Simulation summary

In the lab, Ga2Se3 (Cc) shows a = 6.661, b = 11.652, c = 6.649 Å (X-ray powder diffraction, on the paper's own axes). According to r²SCAN, β-gallium(III) selenide [Cc, no. 9] (ε_biax = +1.5% in the (010) plane) has a lattice parameter a of 6.824 Å, a b-axis lattice constant of 11.72 Å, a lattice parameter c of 6.794 Å, a theoretical density of 4.854 g/cm³, a mean NN distance of 2.391 Å and a d_min(Se–first shell) of 2.342 Å.
At the r²SCAN level, RuPtO4 [Cmmm, no. 65] (ε_biax = +1.2% in the (001) plane) shows a lattice parameter a of 6.459 Å, a b-axis lattice constant of 6.469 Å, a lattice parameter c of 3.108 Å, a theoretical density of 9.211 g/cm³, a mean NN distance of 1.974 Å and a d_min(Ru–first shell) of 1.958 Å.
According to r²SCAN, Ba4SbI5 [C2/m, no. 12] has a lattice parameter a of 21.86 Å, a b-axis lattice constant of 5.101 Å, a lattice parameter c of 9.796 Å, a theoretical density of 4.182 g/cm³, a mean NN distance of 3.486 Å and an angle between the a and c axes of the conventional cell of 108.4 deg.
According to r²SCAN, Ca2AuN [R3m, no. 160] has a lattice parameter a of 3.630 Å, a lattice parameter c of 21.26 Å, a theoretical density of 5.976 g/cm³ and a mean NN distance of 2.602 Å.
At the r²SCAN level, ordered Hf1.5Zr0.5BiP [P3m1, no. 156] shows a lattice parameter a of 3.847 Å, a lattice parameter c of 13.39 Å, a theoretical density of 10.71 g/cm³ and a mean NN distance of 2.684 Å.
At the r²SCAN level, TiNb2CN2 [I4/mmm, no. 139] shows a lattice parameter a of 3.095 Å, a lattice parameter c of 13.32 Å, a theoretical density of 7.123 g/cm³ and a mean NN distance of 2.127 Å.
Experimentally, unstrained Co3N (hexagonal close-packed) has a density of 7.92 g/cm³. At the GGA-PBEsol level, hexagonal tricobalt nitride (ε_biax = -0.75% in the (11-20) plane) shows a lattice parameter a of 4.449 Å, a lattice parameter c of 4.241 Å, a theoretical density of 8.652 g/cm³, a mean NN distance of 1.840 Å, a d_min(N–first shell) of 1.840 Å and a longest N–X distance (X = first-shell neighbor) of 1.848 Å.
According to r²SCAN, ordered Mg0.75Zn0.25O [Pm, no. 6] has a lattice parameter a of 5.103 Å, a b-axis lattice constant of 3.270 Å, a lattice parameter c of 5.650 Å, a theoretical density of 3.563 g/cm³, a mean NN distance of 1.966 Å and an angle between the a and c axes of the conventional cell of 90.00 deg.
According to r²SCAN, CuTlTe2 [I-42d, no. 122] (ε_biax = -1% in the (001) plane) has a lattice parameter a of 6.244 Å, a lattice parameter c of 12.81 Å, a theoretical density of 6.959 g/cm³, a mean NN distance of 2.654 Å, a d_min(Te–first shell) of 2.570 Å and a longest Te–X distance (X = first-shell neighbor) of 2.570 Å.
According to HSE06, VFe4AlSi2 [R-3m] (-2.25% biaxial strain in the (10-10) plane) has a lattice parameter a of 3.915 Å, a lattice parameter c of 18.71 Å, a theoretical density of 7.300 g/cm³, a mean NN distance of 2.331 Å, a d_min(V–first shell) of 2.314 Å and a longest V–X distance (X = first-shell neighbor) of 2.398 Å.
According to r²SCAN, HfZr5N6 [P-6m2, no. 187] has a lattice parameter a of 3.178 Å, a lattice parameter c of 16.44 Å, a theoretical density of 8.298 g/cm³ and a mean NN distance of 2.286 Å.
As measured, K4CdP2 (R-3m) has a = 5.681 Å (single crystal, single-crystal X-ray diffraction). At the r²SCAN level, K4CdP2 [R-3m, no. 166] shows a lattice parameter a of 5.682 Å, a lattice parameter c of 27.10 Å, a theoretical density of 2.174 g/cm³ and a mean NN distance of 2.915 Å.
According to HSE06, Cu2AlBSe4 [I-4, no. 82] (uniaxial strain ε = -1.5% along [001]) has a lattice parameter a of 5.497 Å, a lattice parameter c of 10.24 Å, a theoretical density of 5.161 g/cm³, a mean NN distance of 2.205 Å, a d_min(Al–first shell) of 2.395 Å and a longest Al–X distance (X = first-shell neighbor) of 2.395 Å.
At the GGA-PBEsol level, Ga3NAs2 [Imm2, no. 44] shows a lattice parameter a of 3.727 Å, a b-axis lattice constant of 11.25 Å, a lattice parameter c of 5.214 Å, a theoretical density of 5.667 g/cm³, a mean NN distance of 2.130 Å and an average bond length from As to its 4 closest atoms of 2.425 Å.
According to r2SCAN+rVV10, Sn2HfSiO6 [R3] (-2% biaxial strain in the (0001) plane) has a lattice parameter a of 4.964 Å, a lattice parameter c of 20.81 Å, a theoretical density of 6.058 g/cm³, a mean NN distance of 1.883 Å, a d_min(Sn–first shell) of 2.121 Å and a longest Sn–X distance (X = first-shell neighbor) of 2.125 Å.
Measurements on WO3 (Pm-3m) find a = 3.772 Å (powder). Measurements on WO3 (α) find a density of 7.29 g/cm³ (theoretical (X-ray) density). At the HSE06 level, cubic tungsten trioxide shows a lattice parameter a of 3.782 Å, a theoretical density of 7.114 g/cm³, a mean NN distance of 1.891 Å, a d_min(W–first shell) of 1.891 Å and a longest W–X distance (X = first-shell neighbor) of 1.891 Å.
At the r²SCAN level, NaBiTe2 [R-3m] shows a lattice parameter a of 4.483 Å, a lattice parameter c of 22.76 Å, a theoretical density of 6.126 g/cm³, a mean NN distance of 3.183 Å and an average bond length from Bi to its 6 closest atoms of 3.156 Å.
At the r²SCAN level, Co4PtNi [P6/mmm] shows a lattice parameter a of 4.045 Å, a lattice parameter c of 4.983 Å, a theoretical density of 11.51 g/cm³, a mean NN distance of 2.387 Å, a d_min(Co–first shell) of 2.335 Å and a longest Co–X distance (X = first-shell neighbor) of 2.670 Å.
According to r²SCAN, Nb4VCrC2N4 [Cm, no. 8] has a lattice parameter a of 5.844 Å, a b-axis lattice constant of 5.587 Å, a lattice parameter c of 7.666 Å, a theoretical density of 7.496 g/cm³, a mean NN distance of 2.156 Å and an angle between the a and c axes of the conventional cell of 101.0 deg.
At the HSE06 level, ordered NaBeAs0.25P0.75 [Imm2, no. 44] shows a lattice parameter a of 3.704 Å, a b-axis lattice constant of 17.66 Å, a lattice parameter c of 6.417 Å, a theoretical density of 2.341 g/cm³ and a mean NN distance of 2.436 Å.
According to r²SCAN, AuAg2In [P4/mmm, no. 123] has a lattice parameter a of 4.116 Å, a lattice parameter c of 4.342 Å, a theoretical density of 11.91 g/cm³ and a mean NN distance of 2.910 Å.
At the r²SCAN level, BaZn2AlGe [Fmm2, no. 42] shows a lattice parameter a of 6.349 Å, a b-axis lattice constant of 6.351 Å, a lattice parameter c of 10.91 Å, a theoretical density of 5.553 g/cm³, a mean NN distance of 2.793 Å and an average bond length from Ge to its 5 closest atoms of 2.660 Å.
According to r²SCAN, Ba4SbICl4 [Cm, no. 8] (uniaxial strain ε = +0.5% along [010]) has a lattice parameter a of 19.12 Å, a b-axis lattice constant of 4.956 Å, a lattice parameter c of 8.246 Å, a theoretical density of 3.995 g/cm³, a mean NN distance of 3.203 Å and a d_min(Ba–first shell) of 3.055 Å.
At the r²SCAN level, ordered Cd0.5Zn0.5SnAs2 [I-4, no. 82] (pressure: 4.5 GPa) shows a lattice parameter a of 5.862 Å, a lattice parameter c of 11.68 Å, a theoretical density of 5.916 g/cm³ and a mean NN distance of 2.477 Å.
At the r²SCAN level, VMo6 [R-3m, no. 166] shows a lattice parameter a of 4.421 Å, a lattice parameter c of 18.95 Å, a theoretical density of 9.731 g/cm³ and a mean NN distance of 2.684 Å.
In experiments on NaTaN2 (R-3m) at ambient pressure, a = 3.13, c = 17.013 Å (293 K, powder X-ray diffraction). At the r²SCAN level, NaTaN2 [R-3m, no. 166] (pressure: 5 GPa) shows a lattice parameter a of 3.102 Å, a lattice parameter c of 16.56 Å, a theoretical density of 8.375 g/cm³, a mean NN distance of 2.185 Å, a d_min(Ta–first shell) of 2.098 Å and a longest Ta–X distance (X = first-shell neighbor) of 2.098 Å.
According to r²SCAN, BeCd2ZnS4 [R3m, no. 160] has a lattice parameter a of 3.868 Å, a lattice parameter c of 38.95 Å, a theoretical density of 4.219 g/cm³ and a mean NN distance of 2.325 Å.
According to r²SCAN, CuSi2P3 [Imm2] (at 3 GPa) has a lattice parameter a of 3.648 Å, a b-axis lattice constant of 10.93 Å, a lattice parameter c of 5.217 Å, a theoretical density of 3.395 g/cm³, a mean NN distance of 2.215 Å and a d_min(Cu–first shell) of 2.236 Å.
At the r²SCAN level, Au2AgIn [I-4m2, no. 119] shows a lattice parameter a of 4.113 Å, a lattice parameter c of 8.678 Å, a theoretical density of 13.95 g/cm³ and a mean NN distance of 2.908 Å.
At the r²SCAN level, HfTa2C3 [Immm, no. 71] shows a lattice parameter a of 3.191 Å, a b-axis lattice constant of 4.518 Å, a lattice parameter c of 9.571 Å, a theoretical density of 13.87 g/cm³ and a mean NN distance of 2.245 Å.
According to r²SCAN, Nb9Fe2Ru [C2/m] (+1% biaxial strain in the (001) plane) has a lattice parameter a of 9.126 Å, a b-axis lattice constant of 6.437 Å, a lattice parameter c of 7.066 Å, a theoretical density of 8.863 g/cm³, a mean NN distance of 2.736 Å and a d_min(Ru–first shell) of 2.776 Å.
At the HSE06+D3 level, SiH3Cl (monochlorosilane) [Cmc21, no. 36] (pressure: 4 GPa) (remark: doubtful: two programs disagree under rVV10) shows a lattice parameter a of 6.410 Å and a b-axis lattice constant of 5.101 Å.